We ran r²SCAN on monoclinic Co$_2$ScTi$_4$Y (Pm) (at 10 GPa) (remark: doubtful: the average over energy may be far from the value at the Fermi level itself, and can even change the other way) and found that its density of states within about 0.2 eV of the Fermi level is 1.119 states/eV per atom.
When trigonal Nb$_2$Ti$_3$V$_4$ (P-3m1) (-1% biaxial strain in the (0001) plane) is calculated with GGA-PBEsol, the density of states within about 0.2 eV of the Fermi level is 1.359 states/eV per atom, the energy relative to the unstrained cell is 1.889 meV/atom and the mean in-plane stress, positive in tension is -1.715 GPa.
We ran r²SCANh on Ca2Sb2O7 (P21) and found that its calculated band gap is 1.93 eV. Measurements on Ca2Sb2O7 (orthorhombic, Imma) find a band gap of 4.5 eV (powder, UV-vis diffuse reflectance).
When trigonal Co$_6$Ge$_4$Pt (P3m1) (-3% biaxial strain in the (0001) plane) is calculated with r²SCAN (remark: doubtful), the energy relative to the unstrained cell is 20.50 meV/atom and the mean in-plane stress, positive in tension is -8.461 GPa.
We ran PET-MAD-S 1.6 (machine-learned potential) on kesterite Cu$_2$GeS$_4$Zn (I-4) and found that its volume is 18.6 Å³/atom.
We ran PET-OMAD-S (machine-learned potential) on orthorhombic As$_2$CdGe (Amm2) and found that its energy of formation is 0.03 eV/atom. In the lab, As2CdGe (I-42d) shows a formation enthalpy of -64.8 kJ/mol, or -0.168 eV/atom.
We ran rMS-RPBEl on rhombohedral CoFe (R-3m) and found that its density of states within about 0.2 eV of the Fermi level is 0.825 states/eV per atom, its mean Fermi velocity is 3.345 10⁵ m/s, its spin polarisation near the Fermi level is -64.54 % and its largest spin moment on one atom is 2.680 μB. As measured, Fe0.5Co0.5 (B2, Pm-3m) has an ordered moment of 3 μB (for Fe, ordered alloy, approximate value, polarised neutron diffraction).
We ran rev-vdW-DF2 on B2 AlFe (-0.8% biaxial strain in the (111) plane) and found that its calculated band gap is 0.00 eV. In experiments on unstrained AlFe (Pm-3m), the band gap is 0 eV (metallic, no gap).